rhombohedral Pb2SeTe (R-3m, no. 166), +3% isotropic strain within the (0001) plane
functional: DFT (r2SCAN)
remark: without LO-TO splitting
highest Γ-point phonon frequency: 132 cm-1

trigonal PbFe2Ca3O9 (P-3m1, no. 164)
functional: DFT-PBEsol
remark: without LO-TO splitting
highest Γ-point phonon frequency: 705 cm-1

CaInFeF6 (P3m1)
functional: DFT-PBEsol
remark: without LO-TO splitting
highest Γ-point phonon frequency: 495 cm-1

rhombohedral TiF (R-3m, no. 166), at p = 3 GPa
functional: r2SCAN+D3(BJ)
remark: without LO-TO splitting
highest Γ-point phonon frequency: 557 cm-1

hexagonal TiB2, -2.25% axial strain along [11-20] at fixed cross-section
functional: DFT (r2SCAN)
remark: without LO-TO splitting
highest Γ-point phonon frequency: 963 cm-1

rhombohedral SnMgTe2 (R-3m, no. 166), at p = 0.5 GPa
functional: DFT-PBEsol
remark: without LO-TO splitting
highest Γ-point phonon frequency: 248 cm-1

rhombohedral Al5In2As5P2 (R3m, no. 160)
functional: DFT-PBEsol
remark: without LO-TO splitting
highest Γ-point phonon frequency: 390 cm-1

trigonal TiSn2S3Se3 (P3m1, no. 156), at p = 1 GPa
functional: rVV10
remark: without LO-TO splitting
highest Γ-point phonon frequency: 321 cm-1

trigonal Ag2SrS2 (P-3m1, no. 164)
functional: DFT (LDA)
remark: without LO-TO splitting
highest Γ-point phonon frequency: 272 cm-1

rhombohedral Cu2NiBa (R-3m, no. 166)
functional: SevenNet-0 (machine-learned potential)
remark: without LO-TO splitting
highest Γ-point phonon frequency: 227 cm-1

monoclinic Sn2Pb2Se2TeS (Cm, no. 8), under uniaxial strain of -1.6% in the [010] direction
functional: DFT (r2SCAN)
remark: doubtful: the cells may differ in a second way, such as a distortion that only some of them made, so their differences needn't come from the stated change; without LO-TO splitting
highest Γ-point phonon frequency: 178 cm-1

orthorhombic Hg3CdTe4 (Amm2, no. 38)
functional: PET-MAD-S 1.6 (machine-learned potential)
remark: without LO-TO splitting
highest Γ-point phonon frequency: 141 cm-1

tetragonal LaPtGe2Sn (I4mm, no. 107)
functional: SevenNet-l3i5 (machine-learned potential)
remark: without LO-TO splitting
highest Γ-point phonon frequency: 233 cm-1

tetragonal InIr2Ti (P4/mmm, no. 123)
functional: PET-OMat-S (machine-learned potential)
remark: without LO-TO splitting
highest Γ-point phonon frequency: 215 cm-1

orthorhombic ZnSbP (I212121, no. 24), at the lattice parameters of ZnAsP
functional: DFT-PBEsol
remark: without LO-TO splitting
highest Γ-point phonon frequency: 385 cm-1

triclinic NO2 (P-1, no. 2), at p = 4 GPa
functional: SevenNet-l3i5+D3(BJ) (machine-learned potential)
remark: without LO-TO splitting
highest Γ-point phonon frequency: 1863 cm-1
lab value: NO2 (Im-3) at ambient pressure: highest zone-centre phonon 1724 cm⁻¹ (Raman)

tetragonal Al4Fe5Si (P4/mmm, no. 123), +1.5% isotropic strain within the (110) plane
functional: DFT-PBEsol
remark: without LO-TO splitting
highest Γ-point phonon frequency: 361 cm-1

Li2TiO3 (Cmmm)
functional: DFT (r2SCAN)
remark: without LO-TO splitting
highest Γ-point phonon frequency: 668 cm-1

rhombohedral MgHg4S4Se (R3m, no. 160)
functional: MACE-MPA-0 (machine-learned potential)
remark: without LO-TO splitting
highest Γ-point phonon frequency: 325 cm-1

Cd3ZnS3Te (Pm), +1% biaxial strain in the (010) plane, other dimensions held
functional: hybrid DFT (HSE06)
remark: without LO-TO splitting
highest Γ-point phonon frequency: 285 cm-1

trigonal GeSiC (P-3m1, no. 164)
functional: HSE12s
remark: without LO-TO splitting
highest Γ-point phonon frequency: 950 cm-1

monoclinic CuI (C2/m, no. 12)
functional: optB88-vdW
remark: without LO-TO splitting
highest Γ-point phonon frequency: 231 cm-1
lab value: CuI (zinc blende (gamma), F-43m): highest zone-centre phonon 133.3 cm⁻¹ (single crystal, 10 K, first-order Raman scattering)

Heusler AlCo2Nb (Fm-3m, no. 225), +4.5% shear, axes [001] and [110]
functional: hybrid DFT (HSE06)
remark: without LO-TO splitting
highest Γ-point phonon frequency: 339 cm-1

monoclinic TiWSiGe3 (C2, no. 5)
functional: DFT-PBEsol
remark: without LO-TO splitting
highest Γ-point phonon frequency: 353 cm-1